Simulation summary

## trigonal tellurium, (0001) surface, film thickness 8.0 Å
r2SCAN results
surface formation energy: 0.55 J/m^2

## tetradymite-type Sb2SeTe2, two-dimensional crystal, 3L
HSEsol results
theoretical bandgap energy: 0.41 eV
experimental value: bulk Sb2SeTe2 (R-3m): band gap 0.34 eV (296 K, optical transmission)

## monoclinic Nb6C5
PBEsol results
near-Fermi-level density of states (DOS, window half-width ≈ 0.4 eV): 0.349 states/eV per atom

## Mo3WSe12 [P4]
GFN1-xTB (tight binding) results
directional harmonic mean hole mass ⟨1/mh*⟩⁻¹: 0.710 m_e
Hill shear modulus: 11.10 GPa
Young's modulus (Voigt–Reuss–Hill average): 30.37 GPa
frequency of the highest optical mode at Γ in the computed cell: 399.4 1/cm
Voigt-Reuss-Hill Poisson ratio ν_VRH: 0.369

## ZrHfSe4 [I-4m2], (100) surface, film thickness 10.5 Å
HSE06 results
electron affinity (EA): 5.08 eV

## Ag3CuNi2Sn2 [Amm2], neutral vacant Ag site (Va_Ag) (next to 4 Ag, 4 Ni and 4 Sn), supercell of 32 atoms
PBEsol results
avg. 1NN radial relaxation around the defect (+ outward, − inward): -0.057 Å
largest displacement magnitude among host-lattice atoms: 0.236 Å

## AlN [F-43m], S substituting for N, 1 in 27
PBEsol results
energy of substitution: 3.28 eV

## IrPdGe2 [Pmc2_1], (010) surface, film thickness 18.6 Å
PET-OMat-S (machine-learned potential) results
surface formation energy: 1.32 J/m^2